IrGe (P4/nmm)
functional: PBEsol
formation energy per atom: -0.08 eV atom⁻¹
experiment: IrGe (Pnma): formation enthalpy = -66.21 kJ/mol (direct synthesis calorimetry)